## MnCoNi (space group I4mm)
DFT (LDA) results
total magnetic moment per atom: 0.00 μ_B/atom

## NiO (space group Fm-3m)
revPBE results
remark: not the ground state
total magnetic moment per atom: 0.95 μ_B/atom

## cubic ScNiSb (space group No. 216), on the lattice of LuNiSb
WC results
total magnetic moment per atom: 0.00 μ_B/atom

## orthorhombic FeCoNi2 (space group No. 51)
DFT-r2SCAN results
total magnetic moment per atom: 1.48 μ_B/atom

## L21 Co2FeSi
DFT-PBE results
total magnetic moment per atom: 1.30 μ_B/atom
observed: saturation moment per atom = 1.492 μB (L2_1 Heusler, 5 K, SQUID magnetometry)

## tetragonal Sr3Fe2O5Br2 (space group No. 139), +1.5% biaxial strain in the (001) plane, other dimensions held
optB88-vdW results
remark: not the ground state
total magnetic moment per atom: 0.66 μ_B/atom

## triclinic Sr2Zn2MnF12 (space group No. 2)
DFT-r2SCAN results
total magnetic moment per atom: 0.18 μ_B/atom

## Ti2CoCu (space group P4mm)
DFT-r2SCAN results
total magnetic moment per atom: 0.25 μ_B/atom